DFT results

crystal	symmetry	functional	remark	formation energy per atom [eV/atom]	expt.
NbP (niobium phosphide)	F-43m	DFT (PBE)	-	-0.09	-
rock-salt CaSe	Fm-3m	DFT (PBEsol)	-	-2.04	formation enthalpy -383.1 kJ/mol, or -1.985 eV/atom (powder, 298.15 K, aqueous solution calorimetry)
gamma-silicon nitride	-	DFT (PBE)	doubtful	-0.95	formation enthalpy -776 kJ/mol (powder, oxide melt drop solution calorimetry)
Ni3Fe	I4/mmm	r2SCAN meta-GGA	doubtful: it includes the strain energy of another functional's geometry	-0.09	-
YInAl2O6	R32	DFT (PBE)	-	-2.74	-
Ta2Nb5N7	C2/m	DFT (PBEsol)	-	-1.20	-
BaNbPt4	F-43m	DFT (PBEsol)	-	-0.11	-
Cd3SSe2	Immm	PET-MAD-S 1.6 (machine-learned potential)	-	-0.68	-
Ga3AlIn2N6	P31m	r2SCAN meta-GGA	-	-0.59	-
BaLa3Sb3S	P-6m2	DFT (PBE)	-	-1.24	-
ordered Cs0.5Na0.5Cd4As3	Pmmm	MACE-MPA-0 (machine-learned potential)	-	-0.20	-
Ag11CuSn4	Pm	DFT (PBE)	-	-0.01	-